face-centered cubic Co was studied in WC, where its magnetization M equals 1.61 Bohr magnetons per atom. When it is measured, the saturation moment per atom is 1.7 μB (fcc, bulk phase value).
An isolated sheet of CdNi2Br6 (uniaxial strain εyy = -1%, y in-plane and ⊥ shortest lattice vector) was studied in GGA-PBEsol, where its magnetization M equals 0.44 Bohr magnetons per atom.
MoOBr [F-43m] was studied in GGA-PBE (remark: not the ground state), where its magnetization M equals 0.99 Bohr magnetons per atom.
CsGdMnSe3 [Cmcm] was studied in PBE+U, where its magnetization M equals 0.00 Bohr magnetons per atom.
SrVO2Se [P4/mmm] (cell parameters taken from SrNbO2Se) was studied in PW91 (remark: doubtful), where its magnetization M equals 0.20 Bohr magnetons per atom.
ordered VW0.5Mo0.5S4 [P-6m2] was studied in rev-vdW-DF2, where its magnetization M equals 0.12 Bohr magnetons per atom.
Within LDA, ZrCr2MoN4 [P3m1] (P3m1 chemical order, 12% hetero-pairs) (remark: not the ground state) is found to have a magnetization M of 0.00 Bohr magnetons per atom.
Within SCAN, TiV3O8 [P2/m] ((001) plane strained biaxially by -2.25%) is found to have a magnetization M of 0.25 Bohr magnetons per atom.
Within GGA-PBE, Au4MnO4 [I-42m] (ε_[001] = -0.75%, uniaxial) is found to have a magnetization M of 0.08 Bohr magnetons per atom.
Within r²SCAN, Pr2NiTiO6 [Fm-3m] is found to have a magnetization M of 0.60 Bohr magnetons per atom.
CdNiO2 [P3m1] was studied in r²SCAN, where its magnetization M equals 0.51 Bohr magnetons per atom.
MnCoNi [P3m1] (-3% biaxial strain in the (0001) plane) was studied in LDA (remark: doubtful), where its magnetization M equals 0.00 Bohr magnetons per atom.
CrBr3 [R-3] ((0001) plane strained biaxially by -1%) was studied in r2SCAN+rVV10, where its magnetization M equals 0.75 Bohr magnetons per atom. As measured, unstrained CrBr3 (BiI3 type, R-3) has a saturation moment per atom of 0.75 μB (saturation magnetization, easy axis c).
Within GGA-PBE, HfVN2 [P4/mmm] (remark: not the ground state) is found to have a magnetization M of 0.38 Bohr magnetons per atom.
L12 VPt3 was studied in LDA, where its magnetization M equals 0.31 Bohr magnetons per atom. Measurements on it find a saturation moment per atom of 0.025 μB (4.2 K, high-field magnetization to 150 kOe).
Ca3Co3B4O12 [R3] was studied in PBE+U, where its magnetization M equals 0.14 Bohr magnetons per atom.
Co4NiGe [P-6m2] was studied in GGA-PBEsol, where its magnetization M equals 0.87 Bohr magnetons per atom.
Within GGA-PBE, PdFe [Pm-3m] (remark: not the ground state) is found to have a magnetization M of 1.70 Bohr magnetons per atom. When Fe0.5Pd0.5 (alloy, Fm-3m) is measured, the saturation moment per atom is 1.586 μB.
Ba4Ni6SO16 [Fmm2] was studied in r²SCAN, where its magnetization M equals 0.00 Bohr magnetons per atom.
MnAs2O4 [P42/mbc] was studied in PBE+U, where its magnetization M equals 0.00 Bohr magnetons per atom.
Within r²SCAN, Rb2NiF5 [Cmcm] is found to have a magnetization M of 0.12 Bohr magnetons per atom.
Within WC, Al5Co3 [Im-3m] is found to have a magnetization M of 0.02 Bohr magnetons per atom.
Within GGA-PBE, FeCoMnNi [Pmmm] (ε_[100] = -2%, uniaxial) is found to have a magnetization M of 1.02 Bohr magnetons per atom. As measured, unstrained FeCoMnNi (fcc, Fm-3m) has a saturation moment per atom of 0.19 μB (as-cast, not at 0 K).
BaSrRu2O6 [P4/mmm] (-1.5% biaxial strain in the (100) plane, other dimensions held) was studied in GGA-PBEsol (remark: doubtful), where its magnetization M equals 0.31 Bohr magnetons per atom.